Compound, Space group, System, Functional, Formation energy [eV per atom], measured
CsCl-type PdAl, -, -, r²SCAN, -0.89, PdAl (phase not stated): formation enthalpy -185 kJ/mol
ScGeSe3, Cmc21, -, r²SCAN, -1.02, -
YCoGa, "Pnma, no. 62", no spin, r²SCAN, -0.37, -
C₆H₈O₂N₃Cl, "P2₁/c, no. 14", -, r²SCAN+D4, -0.33, -
Pb₅Zr₂Ti₃O₁₅, "Pmm2, no. 25", -, r²SCANh, -2.60, -
Ga₂S₃, "R-3c, no. 167", -, HSE06, -0.60, "Ga2S3 (Cc): formation enthalpy -516 kJ/mol (298 K, thermochemical tables)"
tetragonal Mn₂B, "I4/mcm, no. 140", -, r²SCAN, -0.27, "formation enthalpy -91.6 kJ/mol, or -0.316 eV/atom (tetragonal, 298 K)"
Y₅Ge₆, "Cmcm, no. 63", -, r²SCAN+rVV10, -0.93, -
AgMg₂AlSe₄, "I-42m, no. 121", -, r²SCAN+rVV10, -1.08, -
CdAlSbS, R3m, -, r²SCAN+rVV10, -0.56, -
Ba2SnSe3F2, Pnma, -, r²SCAN+rVV10, -2.43, -
zinc-blende CaS, -, -, HSE06, -2.04, "CaS (cubic, Fm-3m): formation enthalpy -482 kJ/mol, or -2.5 eV/atom"